First-principles data

According to r2SCAN, orthorhombic Co$_4$NiSi$_{10}$ (Immm) (+0.8% biaxial strain parallel to (001)) has a mean atomic volume of 12.7 Å³/atom.
At the PBE+U level, rhombohedral Sr$_3$RhCrO$_6$ (R-3c) shows a mean atomic volume of 13.6 Å³/atom.
Experimentally, AlN (P63mc) at ambient pressure has a volume of 10.43 Å³/atom (diffraction). According to MEAM (force field), B1 AlN (10 GPa) has a mean atomic volume of 8.3 Å³/atom.
At the PBE level, rhombohedral Sb$_4$AlP$_5$ (R3m) shows a mean atomic volume of 32.8 Å³/atom.
As measured, CsPbI3 (Pnma) has a volume of 44.51 Å³/atom (295 K, diffraction). At the SevenNet-l3i5 (machine-learned potential) level, α-CsPbI$_3$ shows a mean atomic volume of 52.0 Å³/atom.
Experimentally, unstrained SrSi2 (I41/amd) has a volume of 22.63 Å³/atom (diffraction). At the RPBE level, β-SrSi$_2$ (-1.5% biaxial strain parallel to (110)) shows a mean atomic volume of 23.3 Å³/atom.
Experimentally, MgTiO3 (R-3) has a volume of 10.26 Å³/atom (diffraction). At the r2SCAN level, rhombohedral MgTiO$_3$ (R3m) shows a mean atomic volume of 11.7 Å³/atom.
When Ga2S3 (Cc) at ambient pressure is measured, the volume is 21.34 Å³/atom (294 K, diffraction). According to PET-OMAD-S (machine-learned potential), orthorhombic Ga$_2$S$_3$ (Imm2) (4 GPa) has a mean atomic volume of 19.4 Å³/atom.
At the PBEsol level, orthorhombic ZrTiSi$_4$ (Amm2) (+1% strain applied along the [010] axis) shows a mean atomic volume of 15.4 Å³/atom.
At the PET-OMat-S (machine-learned potential) level, orthorhombic Cd$_2$Hg$_2$ZnS$_5$ (Imm2) shows a mean atomic volume of 25.2 Å³/atom.
At the LDA level, trigonal ZnSiSb$_2$ (P3m1) shows a mean atomic volume of 27.0 Å³/atom.
According to GFN1-xTB (tight binding), tetragonal SnSi$_9$ (I-4) has a mean atomic volume of 22.7 Å³/atom.
At the MACE-MPA-0 (machine-learned potential) level, trigonal InGaSb$_2$ (P3m1) (-3.6% strain applied along the [11-20] axis) shows a mean atomic volume of 32.4 Å³/atom.
At the EAM (force field) level, tetragonal Fe$_{13}$Co$_3$ (P4/mmm) (-3% biaxial strain parallel to (001)) shows a mean atomic volume of 11.4 Å³/atom.
Experimentally, InN (P63mc) at ambient pressure has a volume of 15.39 Å³/atom (diffraction). According to PET-OMat-S (machine-learned potential), InN (3 GPa) has a mean atomic volume of 15.7 Å³/atom.
When unstrained MnS (F-43m) is measured, the volume is 21.95 Å³/atom (diffraction). According to SevenNet-0 (machine-learned potential), rhombohedral MnS (R-3m) (-1.2% biaxial strain parallel to (0001)) has a mean atomic volume of 16.6 Å³/atom.
At the MACE-MPA-0 (machine-learned potential) level, monoclinic HfMo$_3$N$_4$ (C2/m) shows a mean atomic volume of 10.6 Å³/atom.
In the lab, LiV2O4 (Fd-3m) shows a volume of 10.00 Å³/atom (295 K, diffraction). According to r2SCAN, LiV$_2$O$_4$ spinel has a mean atomic volume of 10.0 Å³/atom.
At the CHGNet 0.3.0 (machine-learned potential) level, orthorhombic Ta$_3$NbO$_{10}$ (Amm2) (+1.5% strain applied along the [100] axis) shows a mean atomic volume of 18.2 Å³/atom.
According to PET-OMat-S (machine-learned potential), MoCrC2 (P63/mmc) has a mean atomic volume of 9.4 Å³/atom.
According to PBE+D3(BJ), orthorhombic BeBrCl (Pbam) (-3% strain applied along the [001] axis) has a mean atomic volume of 24.1 Å³/atom.
At the PET-OMat-S (machine-learned potential) level, monoclinic Cd$_2$Sc$_2$InGaO$_8$ (C2/m) (-3% biaxial strain parallel to (010)) shows a mean atomic volume of 12.9 Å³/atom.
As measured, unstrained MoGe2 (Pnma) has a volume of 15.65 Å³/atom (diffraction). According to PBE, orthorhombic MoGe$_2$ (Pnma) (+2% strain applied along the [001] axis) has a mean atomic volume of 16.2 Å³/atom.
At the MACE-MPA-0 (machine-learned potential) level, orthorhombic RuB$_4$ (Pnnm) shows a mean atomic volume of 8.1 Å³/atom.